According to rVV10, MgGe2ZrO5 (No. 156) has an average volume per atom of 15 A^3/atom.
At the EAM (force field) level, Fe2Co2PtNi (No. 38) (+2% biaxial strain in the (001) plane) shows a total energy per atom referenced to zero strain of 4.534 meV/atom and a ⟨σ∥⟩ (tension positive) of 3.166 GPa.
At the PET-OMAD-S (machine-learned potential) level, hcp Al shows an average volume per atom of 16 A^3/atom. As measured, Al (Fm-3m) has a volume of 16.41 Å³/atom (diffraction).
At the PET-OMat-S+D3(BJ) (machine-learned potential) level, TaNb2BiO10 (No. 81) shows a bulk modulus of 44 GPa.
According to MACE-MPA-0 (machine-learned potential), LiLaTi2O6 (No. 123) has an average volume per atom of 12 A^3/atom.
According to PBE, NbC (No. 194) has an elastic stiffness constant C13 of 176.8 GPa, an elastic stiffness constant C33 of 548.9 GPa, an elastic stiffness constant C44 of 84.73 GPa, a Poisson's ratio (Hill) of 0.302, a polycrystalline longitudinal sound velocity of 7.839 km/s and a transverse sound velocity vt of the polycrystalline aggregate of 4.172 km/s. In the lab, NbC (Fm-3m) shows a Poisson's ratio of 0.227.
According to PBE, ordered MnS0.5Te0.5 (No. 166) (remark: doubtful) has an electronic DOS in a window of about ±0.2 eV centered on the Fermi energy of 0.225 states/eV per atom.
At the rev-vdW-DF2 level, ScGe2SbS5 (No. 156) shows an average volume per atom of 21 A^3/atom.
At the PBE level, Si2N2O (Cmc21) (+2% uniaxial strain along [100], other dimensions held) (remark: doubtful) shows a total energy per atom referenced to zero strain of 4.512 meV/atom.
At the PBEsol level, GdNi5 (No. 191) shows an electronic DOS in a window of about ±0.2 eV centered on the Fermi energy of 1.078 states/eV per atom and a spin polarization near the Fermi level of -15.11 %.
According to r2SCAN, LiMg2 (No. 164) (+2.25% uniaxial strain along [11-20], other dimensions held) has an electronic DOS in a window of about ±0.2 eV centered on the Fermi energy of 0.409 states/eV per atom.
According to PBE, ordered Ta0.25Nb0.75O2 (No. 10) has a computed VBM–CBM gap of 0.0 eV.
According to r2SCAN+D3(BJ), stishovite (SiO2) (P42/mnm) (remark: doubtful: it includes the strain energy of another functional's geometry) has a total energy with respect to the P3221 structure of 91.51 meV/atom.
According to SevenNet-l3i5 (machine-learned potential), cubic ScN (-1% biaxial strain in the (001) plane) (remark: without LO-TO splitting) has a highest phonon wavenumber at q = 0 (without LO–TO splitting) of 320 cm^-1. As measured, ScN (Fm-3m) has a highest zone-centre phonon of 340.7 cm⁻¹ (film, spectroscopic ellipsometry).
According to PBEsol, Sn2GeSi3N8 (No. 6) (-2% biaxial strain in the (001) plane) has a total energy per atom referenced to zero strain of 10.16 meV/atom and a ⟨σ∥⟩ (tension positive) of -6.441 GPa.
At the WC level, GeHf2O6 (No. 21) (+1% biaxial strain in the (100) plane) shows a computed smallest direct gap of 4.534 eV.
According to PBE0@PBE, a sheet of Sb2S3 has an electron affinity χ of 4.7 eV.
According to PBEsol, a sheet of ZrSnS2Se2 has a vacuum work function of 6.1 eV.
At the PBEsol level, CaIn2P2 (No. 194) shows a lowest Γ-point phonon frequency excluding acoustic modes (imaginary reported as negative) of 35.23 cm^-1.
At the GW (G0W0 from PBE) level, PbFCl-type YOCl (+1.12% shear strain between [001] and [100]) shows a computed VBM–CBM gap of 6.8 eV.
At the r2SCAN level, MgLa2O4 (No. 139) (+1.6% biaxial strain in the (001) plane) shows a total energy per atom referenced to zero strain of 4.904 meV/atom and a ⟨σ∥⟩ (tension positive) of 3.730 GPa.
According to LDA, CuAu-ordered InGaSb2 (P-4m2) (-1% biaxial strain in the (001) plane) has a computed VBM–CBM gap of 0.0 eV. In the lab, unstrained Ga0.5In0.5Sb (alloy, F-43m) shows a band gap of 0.43 eV.
At the HSE06@PBE level, alpha-Ga2O3 (R-3c) (+1.2% uniaxial strain along [11-20]) shows a computed VBM–CBM gap of 4.3 eV. In experiments on unstrained Ga2O3 (α, corundum, R-3c), the band gap is 5.1 eV.
At the PBEsol+D3(BJ) level, Sb2Te3 (No. 166) shows an average volume per atom of 30 A^3/atom. Measurements on Sb2Te3 (R-3m) find a volume of 31.24 Å³/atom (diffraction).
At the PBEsol level, Cs2LiInCl4 (No. 99) shows a mass density of 3.223 g cm⁻³, an avg. NN distance rNN of 2.866 Å, a length of lattice vector a of 4.887 Å, a unit-cell edge length c of 11.42 Å and an avg. NN distance at the In site (5 neighbors) of 3.059 Å.
At the HSE06 level, MgO (Fm-3m) shows a computed smallest direct gap of 6.417 eV. Experimentally, it has a band gap of 7.8 eV (magnesia).
According to AM05, a sheet of NbSeI2 (remark: doubtful) has an electron band mass of 0.37 m_e.
According to PET-OMat-S (machine-learned potential), Ta3Ti5Si8 (Pmm2) (remark: without LO-TO splitting) has a highest phonon wavenumber at q = 0 (without LO–TO splitting) of 404 cm^-1.
At the r2SCAN level, cubic BaBiO3 (No. 225) (remark: doubtful: it includes the strain energy of another functional's geometry) shows a formation energy of -2.0 eV per atom.
At the PBE0@PBE level, In2Ga2SSe3 (No. 156) (+1% biaxial strain in the (0001) plane) shows a computed VBM–CBM gap of 1.4 eV.
According to RPBE, Sb2TaOsO8 (No. 82) has an electronic DOS in a window of about ±0.4 eV centered on the Fermi energy of 0.235 states/eV per atom, a spin polarization near the Fermi level of -24.26 % and a largest single-site spin moment (m_max) of 0.411 Bohr magnetons.
At the r2SCAN level, InGa2PAs2 (No. 44) shows a polycrystalline longitudinal sound velocity of 5.018 km/s, a transverse sound velocity vt of the polycrystalline aggregate of 2.895 km/s and an elastic Debye temperature θD of 333.4 K.